Hf1 O8 Si1 Ti2 (space group Cmm2, No. 35) (at a pressure of 3 GPa) was studied in DFT-HSE06, where its lattice constant a equals 6.363 Å, its lattice constant b equals 6.427 Å, its lattice constant c equals 5.908 Å, its density equals 5.915 g/cm³, its mean distance to the nearest neighbour equals 1.860 Å and its shortest distance from Ti to its first shell of neighbours equals 1.912 Å.

Ca1 Cl1 Se1 Tl1 (space group R3m, No. 160) was studied in r²SCAN+rVV10, where its lattice constant a equals 4.152 Å, its lattice constant c equals 23.52 Å, its density equals 5.093 g/cm³, its mean distance to the nearest neighbour equals 2.895 Å and its mean distance from Se to its 6 nearest neighbours equals 2.977 Å.

Within DFT-PBEsol, Ga2 Sb1 Se1 (space group C2/m, No. 12) is found to have a lattice constant a of 6.703 Å, a lattice constant b of 3.879 Å, a lattice constant c of 7.005 Å, a density of 6.548 g/cm³, a mean distance to the nearest neighbour of 2.766 Å and a mean distance from Se to its 6 nearest neighbours of 2.747 Å.

Within DFT-r2SCAN, Cu1 Pd3 (space group I4/mmm, No. 139) is found to have a lattice constant a of 3.815 Å, a lattice constant c of 7.780 Å, a density of 11.23 g/cm³ and a mean distance to the nearest neighbour of 2.698 Å.

PbTe (space group P63/mmc) (-1.2% biaxial strain in the (11-20) plane) was studied in DFT-r2SCAN, where its lattice constant a equals 4.518 Å, its lattice constant c equals 7.834 Å, its density equals 7.931 g/cm³, its mean distance to the nearest neighbour equals 3.270 Å, its shortest distance from Pb to its first shell of neighbours equals 3.270 Å and its longest distance from Pb to its first shell of neighbours equals 3.278 Å. As measured, unstrained PbTe (Fm-3m) has a density of 8.2379 g/cm³ (single crystal, 303.2 K).

Ba1 N3 V1 (space group Cmcm, No. 63) (at a pressure of 8 GPa) was studied in DFT-r2SCAN, where its lattice constant a equals 4.174 Å, its lattice constant b equals 12.35 Å, its lattice constant c equals 5.632 Å, its density equals 5.268 g/cm³, its mean distance to the nearest neighbour equals 1.796 Å and its shortest distance from Ba to its first shell of neighbours equals 2.763 Å.

ScAl2N3 (space group I-4m2) (+2% uniaxial strain along [001]) was studied in DFT-r2SCAN, where its lattice constant a equals 3.178 Å, its lattice constant c equals 13.97 Å, its density equals 3.317 g/cm³, its mean distance to the nearest neighbour equals 1.946 Å, its shortest distance from Al to its first shell of neighbours equals 1.918 Å and its longest distance from Al to its first shell of neighbours equals 1.920 Å.

beta-NaN₃ was studied in DFT-HSE06, where its lattice constant a equals 3.676 Å, its lattice constant c equals 15.25 Å, its density equals 1.815 g/cm³ and its mean distance to the nearest neighbour equals 1.510 Å. Experimentally, it has a = 3.646, c = 15.214 Å (F5_1, trigonal) and a density of 1.846 g/cm³ (F5_1, trigonal).

Within DFT-PBEsol, Ba2Er2O5 (space group C2/m) is found to have a lattice constant a of 12.18 Å, a lattice constant b of 4.239 Å, a lattice constant c of 6.987 Å, a density of 7.607 g/cm³, a mean distance to the nearest neighbour of 2.321 Å and a β of the conventional cell of 123.5 °.

Ti2CN (space group P3m1) was studied in DFT-r2SCAN, where its lattice constant a equals 3.026 Å, its lattice constant c equals 14.83 Å, its density equals 5.157 g/cm³ and its mean distance to the nearest neighbour equals 2.125 Å.

Se3 Sr2 (space group I4₁md, No. 109) (at a pressure of 1 GPa) was studied in DFT-HSE06, where its lattice constant a equals 5.901 Å, its lattice constant c equals 15.91 Å, its density equals 4.941 g/cm³, its mean distance to the nearest neighbour equals 2.786 Å, its shortest distance from Se to its first shell of neighbours equals 2.382 Å and its longest distance from Se to its first shell of neighbours equals 3.207 Å.

tetragonal GeP was studied in DFT-r2SCAN, where its lattice constant a equals 3.535 Å, its lattice constant c equals 5.723 Å, its density equals 4.810 g/cm³ and its mean distance to the nearest neighbour equals 2.384 Å. Experiment gives it a = 3.544, c = 5.581 Å (powder, X-ray diffraction) and a density of 4.9 g/cm³ (tetragonal high-pressure phase (distorted NaCl), quenched, X-ray density).